DFT results

Li₇Fe₉O₁₆ (P1, triclinic)
functional: r²SCAN+U
maximum atomic magnetic moment μ_max: 3.73 μ_B
μ0M: 0.10 T
energy change from FM to the most stable non-FM ordering: -205 meV per magnetic atom

EuSO₄·H₂O (P1, triclinic)
functional: r2SCAN meta-GGA
remark: the magnetic order is undecided
total magnetic moment per atom: 0.78 μB/atom

CsCu3OTe (P3m1)
functional: r2SCAN meta-GGA
volume: 27.0 Å3/atom

UTe₂I₂ (C2/m, monoclinic)
functional: r²SCAN+rVV10
maximum atomic magnetic moment μ_max: 2.19 μ_B
μ0M: 0.00 T
energy change from FM to the most stable non-FM ordering: -5 meV per magnetic atom

Sc6RhTe2 (P-62m)
functional: GGA-PBE
volume: 22.2 Å3/atom
experimental value: volume 22.00 Å³/atom (diffraction)

Ca₂ZnN₂ (I4/mmm, tetragonal)
functional: HSE06 hybrid DFT
theoretical electronic band gap: 1.65 eV
experimental value: band gap 1.6 eV (crystalline Ca2ZnN2, powder)

Mg2HgZnPo4 (Pmn21)
functional: HSE06 hybrid DFT
theoretical electronic band gap: 0.69 eV

Mn₃Fe₂Ga (I4₁md, tetragonal)
functional: r2SCAN meta-GGA
density ρ: 7.14 g cm⁻³
atomisation energy per atom: 3.69 eV atom⁻¹
total DOS at the Fermi energy: 0.50 per eV per atom

Li₃CuS₂ (Ibam, orthorhombic)
functional: HSE06 hybrid DFT
theoretical lowest direct bandgap: 3.10 eV

NaNi₂AlO₆ (Cmcm, orthorhombic)
functional: r²SCAN+rVV10
total magnetic moment per atom: 0.00 μB/atom

YB₃ (P4/mbm, tetragonal)
functional: GGA-PBE
enthalpy of formation: -0.44 eV atom⁻¹

HfOSe (P4/nmm)
functional: DD-r²SCANH with spin-orbit coupling
theoretical electronic band gap: 1.55 eV

AgCo₃CrS₅ (R3m, rhombohedral)
functional: r2SCAN meta-GGA
maximum atomic magnetic moment μ_max: 2.75 μ_B
μ0M: 0.00 T
energy change from FM to the most stable non-FM ordering: -119 meV per magnetic atom

Ni2SBr2 (P-3m1)
functional: r²SCAN+rVV10
theoretical electronic band gap: 1.41 eV

Cs₈Co₂Se₆I₃ (P1, triclinic)
functional: r²SCAN+rVV10
volume: 40.3 Å3/atom

tin(II) chloride fluoride (SnClF) (Pnma, orthorhombic)
functional: r²SCAN+rVV10
volume: 23.0 Å3/atom
experimental value: volume 22.59 Å³/atom (diffraction)

MoTcO₄Cl₂ (P2₁/m, monoclinic)
functional: r²SCAN+rVV10
density ρ: 3.26 g cm⁻³
energy relative to competing phases: 34 meV atom⁻¹
atomisation energy per atom: 4.99 eV atom⁻¹

Nb₂V₂IrAl (Cmcm, orthorhombic)
functional: r2SCAN meta-GGA
total magnetic moment per atom: 0.00 μB/atom

Tl₂Hg₃Ge₂Se₈ (C2, monoclinic)
functional: r²SCAN+rVV10
incompressibility: 24 GPa

Li₃Rh₂H₉ (P3̄m1, trigonal)
functional: r2SCAN meta-GGA
enthalpy of formation: -0.36 eV atom⁻¹

SOF2 (Pnma)
functional: r²SCAN+D4
volume: 15.7 Å3/atom

Cs2CaPdF6 (I4/mmm)
functional: r2SCAN meta-GGA
enthalpy of formation: -2.89 eV atom⁻¹

Mn2CoSb (Cmcm)
functional: r2SCAN meta-GGA
maximum atomic magnetic moment μ_max: 3.48 μ_B
μ0M: 1.70 T
experimental value: Mn2CoSb (F-43m): saturation moment per atom 0.98 μB (polycrystal, 5 K, SQUID)

Pd₂As (Imm2, orthorhombic), spin polarisation off
functional: r2SCAN meta-GGA
volume: 16.3 Å3/atom
experimental value: Pd2As (Cmc21): volume 14.98 Å³/atom (diffraction)

Ti₃NbSn₂B₄ (P6̄m2, hexagonal)
functional: GGA-PBE
enthalpy of formation: -0.72 eV atom⁻¹

Rb2GeF6 (P-3m1)
functional: r2SCAN meta-GGA
theoretical electronic band gap: 7.18 eV

CdI₃Br (Fddd, orthorhombic)
functional: GGA-PBE
volume: 143.4 Å3/atom

Rb₂AgIrBr₆ (P3̄m1, trigonal)
functional: r²SCAN+rVV10
theoretical electronic band gap: 1.67 eV

NaBaVO4 (P3)
functional: r²SCAN+U
volume: 15.2 Å3/atom

Lu₂HfO₄S (Cmc2₁, orthorhombic)
functional: r2SCAN meta-GGA
total magnetic moment per atom: 0.00 μB/atom

VMo₂P₃ (P6₃/mmc, hexagonal)
functional: r2SCAN meta-GGA
enthalpy of formation: -0.78 eV atom⁻¹

LiFe₂Pd₄Cu (R3̄m, rhombohedral)
functional: r2SCAN meta-GGA
density ρ: 9.37 g cm⁻³
energy relative to competing phases: 11 meV atom⁻¹
atomisation energy per atom: 4.11 eV atom⁻¹
total DOS at the Fermi energy: 0.61 per eV per atom